Computed values

[GGA-PBEsol] V3Mo3B4 [C2, no. 5], Cr substitutional on vanadium (Cr_V) (6-fold site), 1 in 9: density of states within about 0.4 eV of the Fermi level = 0.491 states/eV per atom
[r2SCAN+rVV10] β-vanadium pentoxide [P2_1/m, no. 11], Pb substitutional on vanadium (Pb_V) (4-fold site), 1 in 8: calculated widest gap near the Fermi level = 1.150 eV, calculated gap between filled and empty levels = 1.150 eV; vs expt.: undoped V2O5 (Pmmn): optical gap 2.31 eV (powder, diffuse reflectance)
[r2SCAN+SOC] TiWMoAl9 [Fmm2, no. 42]: density of states within about 0.4 eV of the Fermi level = 0.327 states/eV per atom
[rVV10] TcF2Cl2 [Cmmm, no. 65], neutral Tc-site vacancy (V_Tc), 30-atom cell: density of states within about 0.4 eV of the Fermi level = 0.787 states/eV per atom
[v2-sregTM] Ga2Al2N3P [R3m, no. 160], neutral N-site vacancy (V_N) (site 3 of 3), 32-atom cell: density of states within about 0.4 eV of the Fermi level = 0.163 states/eV per atom
[r²SCAN] cobalt phosphosulfide (CoPS) [Pca2_1, no. 29], (100) facet, 8.0 Å film: calculated smallest direct gap = 0.444 eV
[HISS] lanthanum cobaltite (LaCoO3) [Pnma, no. 62]: calculated smallest direct gap = 3.626 eV; vs expt.: LaCoO3 (perovskite, R-3c): band gap 0.5 eV (low-spin state, t2g to eg gap)
[r2SCAN+rVV10] RuPt [P4/nmm, no. 129], Al substitutional on Pt (Al_Pt), 1 in 16: density of states within about 0.4 eV of the Fermi level = 0.847 states/eV per atom
[GGA-PBEsol] CoPdNi2 [P-6m2], (11-20) surface, 3.8 Å film: work function = 4.67 eV
[r2SCAN+D3(BJ)-ATM] InGeS3, neutral In vacancy in a sheet, 30-atom cell (remark: doubtful): work function = 5.57 eV
[r2SCAN+SOC] In2Te(0001) surface [P-3m1, no. 164], 11.0 Å film (remark: doubtful): work function = 3.55 eV
[SevenNet-l3i5 (machine-learned potential)] Ir2Ni5Ga [Fmmm]: formation energy = -0.10 eV/atom
[OFR2] ordered Hf0.5Ti0.5N [I4_1/amd, no. 141]: density of states within about 0.4 eV of the Fermi level = 0.402 states/eV per atom
[GGA-PBEsol] Ti2VC2(001) surface [C2/m, no. 12], 11.0 Å film: work function = 3.06 eV
[PET-OMat-S (machine-learned potential)] IrRhCoAl3(110) surface [P4mm, no. 99], 4.2 Å film: surface energy = 1.98 J/m2
[GGA-PBEsol] Ba2NiZn [R3m]: elastic Debye temperature = 122.2 K
[HSE12+SOC] Ga2PSb [P3m1], (11-20) surface, 4.1 Å film: calculated band gap = 2.38 eV
[GAM] Sr3NbTi2O9 [P-3m1, no. 164]: density of states within about 0.4 eV of the Fermi level = 0.220 states/eV per atom
[HSE] β-lead dioxide(110) surface, 10.6 Å film: electron affinity = 7.37 eV
[v2-sregTM] Ti2O3, (11-20) film, about 8 Å thick, with Se for the outermost O: work function = 4.73 eV
[HSE12s] Zr2Ta3Si4 [P21/c]: calculated band gap = 0.00 eV
[r2SCAN+rVV10] KSrSb [P6_3/mmc, no. 194], Cs substitutional on K (Cs_K), 1 in 16: calculated widest gap near the Fermi level = 0.899 eV, calculated gap between filled and empty levels = 0.899 eV
[SCAN] Ti4Fe3RuAl8 [P-43m, no. 215] (remark: doubtful: it includes the strain energy of another functional's geometry): formation energy = -0.42 eV/atom
[rSCAN] Cs2AgCoI2Cl4 [C2/m, no. 12] (remark: doubtful: it includes the strain energy of another functional's geometry): energy of mixing from Cs2AgCoCl6 and Cs2AgCoI6 in the P-3m1 structure = 3.510 meV/atom
[r²SCAN] indium disilicate (In2Si2O7) [C2/m, no. 12], Co substitutional on In (Co_In), 1 in 6: substitution energy = 2.62 eV
[r²SCAN] Ti2Mo2C3 [P-1, no. 2]: lattice constant a = 3.066 Å, lattice constant b = 5.310 Å, lattice constant c = 5.233 Å, density = 6.702 g/cm³, mean distance to the nearest neighbour = 2.092 Å, mean distance from Mo to its 5 nearest neighbours = 2.153 Å
[r²SCAN] Zn2Ga2Al3(100) surface [C2/m, no. 12], 11.4 Å film: work function = 4.29 eV
[r²SCAN] D0c Pt3Al, Ti substitutional on Al (Ti_Al), 1 in 8: density of states within about 0.4 eV of the Fermi level = 0.500 states/eV per atom
[r2SCAN+rVV10] Y4OsBr4 [C2/c], Co substituting for Os, 1 in 4: net spin moment of the cell = 1 μB, largest spin moment on one atom = 1.580 μB
[DFT-LDA] Mg2Pb3S4Se [C2/m, no. 12], neutral Mg-on-Pb antisite (Mg_Pb) (next to 3 S and 3 Se), 30-atom cell, from the pure elements (remark: doubtful: it includes the strain energy of another functional's geometry): formation energy = -1.26 eV
[vdW-DF-cx] NbSn3S7Se [P3m1, no. 156]: density of states within about 0.4 eV of the Fermi level = 0.195 states/eV per atom
[GGA-PBEsol] BaAu2 [I4_1/amd, no. 141]: volume = 28.0 Å³/atom; vs expt.: BaAu2 (P6/mmm): volume 27.44 Å³/atom (diffraction)